{"formula": "Ge3SSeTe", "sg": "No. 44", "xc": "SG4", "remark": "doubtful: it relaxed to a cell whose proportions differ from the given one's by over 8%", "volume [Å^3/atom]": 22.0}
{"formula": "Ta2NiRh", "sg": "Pmm2", "case": "1 + 1 superlattice", "xc": "AM05", "volume [Å^3/atom]": 14.7}
{"formula": "FeCoPd3", "sg": "R3m", "xc": "EAM (force field)", "volume [Å^3/atom]": 13.6}
{"formula": "Mo3WTe2S2Se4", "sg": "No. 6", "case": "2:2 superlattice", "xc": "MACE-MPA-0+D3(BJ) (machine-learned potential)", "volume [Å^3/atom]": 20.9}
{"formula": "Ti6WIr5", "sg": "No. 65", "xc": "r2SCAN", "volume [Å^3/atom]": 14.9}
{"formula": "Sc4RuAg2Ga", "sg": "No. 166", "xc": "r2SCAN", "volume [Å^3/atom]": 18.7}
{"formula": "Ta4V2FeRu", "sg": "P4/mmm", "case": "2 + 2 superlattice", "xc": "PET-OMat-S (machine-learned potential)", "volume [Å^3/atom]": 15.4}
{"formula": "Hg3ZnS2Te2", "sg": "No. 156", "xc": "WC", "volume [Å^3/atom]": 28.3}
{"formula": "Ti2Al3Pt3", "sg": "No. 166", "case": "1:1 superlattice", "xc": "PET-OMat-S (machine-learned potential)", "volume [Å^3/atom]": 15.4}
{"formula": "Co2LiGe", "sg": "No. 225", "xc": "PBEsol", "volume [Å^3/atom]": 10.6, "lab value": "volume = 11.41 Å³/atom (diffraction)"}
{"formula": "SmBiO2Br2", "sg": "No. 99", "case": "1:1 superlattice", "xc": "rev-vdW-DF2", "volume [Å^3/atom]": 20.5}
{"formula": "LaYN2", "sg": "P4/nmm", "case": "4 + 4 superlattice", "xc": "PBEsol", "volume [Å^3/atom]": 16.3}
{"formula": "ScZrP2", "sg": "No. 166", "xc": "r2SCAN", "volume [Å^3/atom]": 18.6}
{"formula": "NaSrHgBi", "sg": "No. 216", "xc": "HSE06", "volume [Å^3/atom]": 31.0}
{"formula": "SmSc2Pd3", "sg": "No. 123", "xc": "MACE-MPA-0 (machine-learned potential)", "volume [Å^3/atom]": 19.7}
{"formula": "MgZrCo4", "sg": "No. 216", "xc": "PET-OMat-S (machine-learned potential)", "volume [Å^3/atom]": 13.4}
{"formula": "VRh3", "sg": "Pm-3m", "xc": "vdW-DF3-opt2", "volume [Å^3/atom]": 13.5, "lab value": "volume = 13.55 Å³/atom (diffraction)"}
{"formula": "TaPdPtNi", "sg": "No. 123", "case": "2:2 superlattice", "xc": "SevenNet-0 (machine-learned potential)", "volume [Å^3/atom]": 14.7}
{"formula": "CdHgRu4P2", "sg": "No. 12", "case": "2:2 superlattice", "xc": "r2SCAN", "volume [Å^3/atom]": 15.5}
{"formula": "ScAlTe3", "sg": "Imm2", "case": "1 + 1 superlattice", "xc": "PBEsol", "volume [Å^3/atom]": 36.7}
{"formula": "LaNbVSi2C", "sg": "No. 123", "case": "1:1 superlattice", "xc": "r2SCAN", "volume [Å^3/atom]": 16.7}
{"formula": "Pt3Au", "sg": "No. 221", "xc": "vdW-DF-cx", "volume [Å^3/atom]": 15.7}
{"formula": "SiGeO4", "sg": "No. 4", "case": "2:2 superlattice", "xc": "r2SCAN", "volume [Å^3/atom]": 14.4}
{"formula": "Ba2ZrTiO6", "sg": "No. 99", "case": "1:1 superlattice", "xc": "PET-OMat-S (machine-learned potential)", "volume [Å^3/atom]": 14.3}